DFT results

| Formula | Space group | System | Theory | Remark | Result | measured |
|---|---|---|---|---|---|---|
| LaY3O6 | P3m1 | (11-20) surface, 3.7 Å film | DFT-r2SCAN | - | electron affinity 1.33 eV | - |
| Ge3Si | P3m1, No. 156 | As_{Ge} (site 4 of 6), x_As = 16.7% | DFT-PBEsol | - | lattice constant a 4.023 Å; lattice constant c 12.75 Å; mean distance from the doped site to its 4 nearest neighbours 2.462 Å; change in volume per atom 1.765 % | - |
| Sc3In2AlN6 | C2/m | (100) surface, 4.8 Å film | DFT-PBEsol | - | work function 3.71 eV | - |
| RhCo | R-3m, No. 166 | - | DFT-PBE | - | energy of formation 0.07 eV per atom | - |
| FeNiP4 | P2/m, No. 10 | (110)-oriented surface, 10.0 Å thin film | DFT-r2SCAN | doubtful | calculated band gap 0.00 eV | - |
| wurtzite indium mononitride | - | (11-20)-oriented surface, 3.5 Å thin film | DFT-HSE06 | - | electron affinity 4.10 eV | InN (P63mc): electron affinity = 5.7 eV |
| zinc monoselenide | P4/nmm, No. 129 | - | MACE-MPA-0+D3(BJ) (machine-learned potential) | - | bulk modulus 27 GPa | ZnSe (F-43m): bulk modulus = 61.8 GPa |
| ramsdellite manganese(IV) oxide | Pnma, No. 62 | (001)-oriented surface, 7.0 Å thin film | DFT-PBEsol | not the ground state | ionization potential 6.38 eV | - |
| SiGe5N8 | Pm, No. 6 | neutral V_{N} (site 5 of 8), 28-atom cell, μ_i = μ_i(pure element) | DFT-r2SCAN | - | defect formation energy 3.00 eV | - |
| In2GaPAs2 | P3m1 | (11-20) surface, 8.4 Å film | DFT-PBEsol | - | electron affinity 4.07 eV | - |
| ScGa2N3 | P3m1, No. 156 | neutral Li_{i}, 48 atoms per supercell | DFT-PBEsol | doubtful: the moment doesn't fit the electron count, so bands are partly filled on this k-mesh | net spin moment of the cell 0.870 μB; largest spin moment on one atom 0.121 μB | - |
| Zn5S2Se2Te | Imm2 | P substituting for Se (site 2 of 2), 1 in 6 | PBE+D3 | - | calculated widest gap near the Fermi level 1.317 eV; calculated gap between filled and empty levels 0.000 eV | - |
| Ga2AlAs3 | Imm2 | (010) surface, 6.1 Å film | PW91 | - | calculated band gap 0.39 eV | - |
| Cd4Se3S | P-43m, No. 215 | neutral V_{Cd}, 32-atom cell, μ_i = μ_i(pure element) | DFT-r2SCAN | doubtful: it includes the strain energy of another functional's geometry | defect formation energy 4.15 eV | - |
| WCr2Si6 | C222, No. 21 | (001)-oriented surface, 12.8 Å thin film | DFT-PBE | doubtful: it includes the strain energy of another functional's geometry | surface energy 1.86 J/m² | - |
| indium monophosphide | I-4m2, No. 119 | Sn_{In}, +2% biaxial strain in the (001) plane, 1/16 doping | DFT-PBEsol | - | lattice constant a 4.233 Å; lattice constant c 5.791 Å; mean distance from the doped site to its 4 nearest neighbours 2.562 Å; change in volume per atom 0.686 % | - |
| Cd2AsP3 | C2, No. 5 | neutral As_{Cd}, 24-atom cell, μ_i = μ_i(pure element) | MACE-MPA-0 (machine-learned potential) | - | defect formation energy 0.98 eV | - |
| VNbC2 | P-6m2, No. 187 | - | DFT-r2SCAN | - | density of states within about 0.2 eV of the Fermi level 0.479 states/eV per atom; mean Fermi velocity 4.340 10⁵ m/s | - |
| Cu3Sn | P6_3/mmc, No. 194 | (0001)-oriented surface, 8.4 Å thin film | DFT (LDA) | doubtful: the k-mesh, or the interpolation on it, may be too coarse | work function 4.76 eV | - |
| Fe2SeTe | Pmmn | - | DFT-PBEsol | - | calculated band gap 0.00 eV | - |
| TaNb3S8 | Cmmm, No. 65 | (100)-oriented surface, 4.2 Å thin film | DFT-PBEsol | - | work function 5.40 eV | - |
| InGa2P2As | Imm2, No. 44 | - | HSE06@PBE | - | calculated smallest direct gap 1.184 eV | - |
| NaPb | P4/mmm, No. 123 | (110)-oriented surface, 7.1 Å thin film | DFT-PBEsol | - | work function 3.18 eV | - |
| cubic barium metastannate | Pm-3m, No. 221 | - | MACE-MPA-0+D3(BJ) (machine-learned potential) | - | shear modulus (Hill average) 87.54 GPa; Young's modulus (Hill average) 217.4 GPa; elastic constant C11 264.3 GPa; elastic constant C12 78.50 GPa; elastic constant C44 84.14 GPa; Poisson's ratio (Hill average) 0.242 | shear modulus = 99.9 GPa (polycrystal, 95% dense, ultrasonic pulse-echo), Young's modulus = 244 GPa (cubic, ceramic), Poisson's ratio = 0.221 (polycrystal, 95% dense, ultrasonic pulse-echo) |